| Formula | Space group | Case | Theory | Result | measured |
|---|---|---|---|---|---|
| SnSi5C6 | P3m1 | +2.4% (0001) biaxial strain | GGA-PBE | hole mass (harmonic mean over directions) 0.635 m_e; energy relative to the unstrained cell 19.06 meV/atom; mean in-plane stress, positive in tension 10.75 GPa | - |
| LaVTe4 | P2/m | - | LDA | computed band gap 0.00 eV | - |
| ZrO2 | P42/nmc | +1% uniaxial strain along [110] | GLLB-SC | computed band gap 7.08 eV | unstrained ZrO2 (tetragonal, P42/nmc): band gap = 5.8 eV |
| α-cristobalite SiO2 | - | +3.6% (001) biaxial strain | CHGNet 0.3.0 (machine-learned potential) | volume 16.8 Å³/atom | unstrained SiO2 (P41212): volume = 14.36 Å³/atom (301 K, diffraction) |
| ordered AlAs0.875Sb0.125 | Pm | - | GGA-PBEsol | volume 23.6 Å³/atom | - |
| TiCoCuAl | P4mm | - | PET-OMat-S (machine-learned potential) | shear modulus (Hill average) 57.92 GPa; Young's modulus (Hill average) 152.3 GPa; elastic constant C11 181.1 GPa; elastic constant C12 103.7 GPa; elastic constant C13 120.6 GPa; elastic constant C33 185.3 GPa | - |
| LuScSi2O7 | C2 | at 8 GPa | PW91 | computed band gap 4.89 eV | - |
| La3GdO6 | P3m1 | - | LDA | lattice constant a 3.837 Å; lattice constant c 11.79 Å; density 7.399 g/cm³; mean distance to the nearest neighbour 2.357 Å | - |